DFT results

formula; symmetry; system; method; remark; result; measured
IrSbTe; Pca21; -; HSE06; -; calculated band gap 1.1 eV; -
CuCoO5As; C2/c; -; r2SCAN+U; -; net moment 0.0 μB/atom; -
VPdF7; P-1; -; r2SCAN+U; -; "largest atomic moment 1.33 μB; magnetisation 0.00 T; lead of parallel spins over the best other order -135 meV per magnetic atom"; -
Ru7Lu4Ge6; Im-3m; -; PBE; -; volume 17 Å³/atom; volume 16.45 Å³/atom (diffraction)
UNa3F8; I4/mmm; -; r²SCAN; -; "shear modulus 23 GPa; Young's modulus 60 GPa"; -
WCrO3F3; R3; -; r²SCAN; -; energy of formation -2.7 eV/atom; -
NiCo7; P63/mmc; -; r²SCAN; -; "largest atomic moment 1.96 μB; magnetisation 1.83 T; size of the spin polarisation at Fermi level 68 %; lead of parallel spins over the best other order 109 meV per magnetic atom"; -
TaUKO6; F-43m; -; r²SCAN; -; energy of formation -3.0 eV/atom; -
Cr(NH2)3; P63/m; -; r2SCAN+rVV10; -; volume 9 Å³/atom; -
MnRb2F5; P4/mmm; -; r2SCAN+rVV10; -; bulk modulus 27 GPa; -
Hg2GeO4; Fddd; -; r2SCAN+rVV10; -; volume 14 Å³/atom; volume 14.35 Å³/atom (diffraction)
RbHP2O6; Cc; -; r²SCAN; -; "density 4.38 g/cm³; energy above competing phases 342 meV/atom; cohesive energy 4.49 eV/atom"; -
Sn2TlI5; I4/mcm; -; HSE06+D3; -; net moment 0.0 μB/atom; -
CdLa3NaO6; R-3c; -; r2SCANh; -; net moment 0.0 μB/atom; -
CdMg3S4; Pmmm; -; r2SCAN+rVV10; -; net moment 0.0 μB/atom; -
MnCuF4; P21/c; -; PBE+U; -; volume 13 Å³/atom; -
Hf2NiTe4; Pm; -; r2SCAN+rVV10; -; net moment 0.0 μB/atom; -
FeVO4·H2O; P-1; -; r2SCAN+U; -; "spin polarisation of a current along its best direction 0.0 %; largest altermagnetic splitting 0.00 eV; mean altermagnetic splitting 0.000 eV"; -
rhombohedral cesium germanium chloride; R3m; -; rev-vdW-DF2; -; net moment 0.0 μB/atom; -
MnTe2 (manganese ditelluride); R-3m; -; r2SCAN+rVV10; -; volume 29 Å³/atom; MnTe2 (Pa-3): volume 27.89 Å³/atom (diffraction)
CsVS2O8; P-3; -; r2SCAN+U fit to orders, mean field; -; mean-field Curie temperature by the fit to orders 4 K; -
CoU; I213; -; r²SCAN; -; "density 16.09 g/cm³; energy above competing phases -66 meV/atom; cohesive energy 5.22 eV/atom; states at Fermi level 0.84 per eV per atom"; density 15.37 g/cm³ (body-centered cubic)
Au3TlSe2; P-3m1; -; HSEsol; -; volume 27 Å³/atom; -
W4TaSiB2; I4/mcm; -; PBE; -; volume 13 Å³/atom; -
CoWP; Pnma; compare: mixture; RPBE; -; "volume in RPBE 12.40 Å³ per atom; formation energy in RPBE -0.388 eV per atom"; -
NiAs-type chromium(II) selenide; -; -; r²SCAN; -; "spin polarisation of a current along its best direction 0.0 %; largest altermagnetic splitting 0.00 eV; mean altermagnetic splitting 0.000 eV; lead of the best altermagnetic order over the best other -218.5 meV per magnetic atom"; -
U5N4S; R-3m; -; r²SCAN; the magnetic order is undecided; "largest atomic moment 1.74 μB; magnetisation 0.18 T; size of the spin polarisation at Fermi level 4 %; lead of parallel spins over the best other order -21 meV per magnetic atom"; -
Pt3Ta; Pm-3m; -; PBE; -; "shear modulus 65 GPa; Young's modulus 180 GPa"; -
Li5BiI4; C2/m; -; r2SCAN+D4; -; "density 4.62 g/cm³; energy above competing phases 59 meV/atom"; -
Al4InFeSc; P4/mmm; -; r²SCAN; -; volume 17 Å³/atom; -
AgCs4Cl3; Pm-3m; -; HSE06; -; calculated band gap 2.1 eV; -
AlCsTeSe; Immm; -; HSE06; -; calculated band gap 2.8 eV; -